DFT results

compound & space group & case & measured & method & calculated minimum direct energy gap [eV] \\
\hline
As₂Ga₃P & I-4m2, #119 & - & - & PBE+D3 & 0.904 \\
ordered Si₀.₇₅Ge₀.₂₅O₂ & Cmmm, #65 & - & - & GLLB-SC & 6.010 \\
LaAgOS & P3m1 & +2.25% shear strain between [1-100] and [0001] & - & DFT (PBE) & 0.174 \\
ordered Sr₀.₅Ca₁.₅ZnN₂ & Amm2, #38 & ε_biax = +0.75% in the (001) plane & - & HSE06@PBE & 1.846 \\
Sb2Se2Te & R3m & +3% biaxial strain in the (0001) plane, other dimensions held & - & DFT (PBE) & 0.308 \\
HfO₄Sn & Cmmm, #65 & - & - & DFT (LDA) & 2.079 \\
AsO₄Sc & I-4, #82 & - & - & DFT (PBE) & 4.518 \\
Ba₂O₆PbSn & Fm-3m, #225 & ε_biax = -1% in the (001) plane & - & hybrid DFT (HSE06) & 0.497 \\
BaPbTi2O6 & Amm2 & - & - & GW (G0W0@PBE) & 4.143 \\
AlN & P-6m2 & - & AlN (F-43m): smallest direct gap 5.93 eV (film, spectroscopic ellipsometry) & hybrid DFT (HSE06) & 2.862 \\
S & P3₂21, #154 & +1.5% biaxial strain in (0001), no Poisson relaxation & - & rev-vdW-DF2 & 1.997 \\
CdPbSSe & Pmm2, #25 & - & - & DFT (LDA) & 1.154 \\